Calculated properties

In the lab, CuP2 (P21/c) shows a volume of 16.14 Å³/atom (diffraction). DFT (PBE) predicts that CuP2 (space group P21/c) has a volume per atom of 16 Å³ per atom.